| compound | space group | system | theory | calculated E_gap [eV] | expt. |
|---|---|---|---|---|---|
| B5PAs3Sb | R3m, rhombohedral | +1% biaxial strain in the (0001) plane, other dimensions held | GFN1-xTB (tight binding) | 1.11 | - |
| Cr3Si-type V3Pt | - | - | PBEsol+SOC | 0.00 | band gap = 0 eV (a metal, no gap) |
| PbSnO3 | I4/mcm | +1.5% biaxial strain in the (001) plane | PBEsol | 1.48 | unstrained PbSnO3 (Fd-3m): band gap = 2.8 eV (powder, UV-vis diffuse reflectance) |
| AgAlSnS4 | C2, monoclinic | - | HSEsol | 1.97 | - |
| ordered Ga0.2Al0.8As0.8Sb0.2 | Imm2, orthorhombic | -0.75% biaxial strain in the (001) plane | HSE06 | 1.66 | - |
| CeRu2CP | Cmcm, orthorhombic | +2.25% biaxial strain in the (001) plane, other dimensions held | PBEsol | 0.00 | - |
| La2MoO6 | I-42m, tetragonal | - | WC | 3.57 | band gap = 3.65 eV (powder, absorption edge from reflection spectrum) |
| In2S2Te | R3m, rhombohedral | -2.25% uniaxial strain along [0001], other dimensions held | HSE06+D3(BJ) | 0.00 | - |
| SrPd3Cu2 | P6/mmm | - | r2SCAN | 0.00 | - |
| HfWAg | P4/nmm, tetragonal | - | HSE06 | 0.00 | - |
| InGa5AsBi5 | P3m1, trigonal | - | TASK | 0.00 | - |
| HfMoSn2Se8 | C2/m, monoclinic | -2.25% biaxial strain in the (010) plane | mBEEF | 0.00 | - |
| C4H12Br4FeAs | F-43m | at 2 GPa | GW (G0W0@HSE06) | 4.74 | - |
| SnSSe | P63mc, hexagonal | - | HSE06 | 1.47 | SnSSe (alloy, P-3m1): band gap = 1.59 eV (nanostructure, diffuse reflectance) |
| ScSiSe3 | P-31m, trigonal | - | HSE06+D3 | 2.01 | - |
| Y2SSe2 | R3m | - | LDA | 1.72 | - |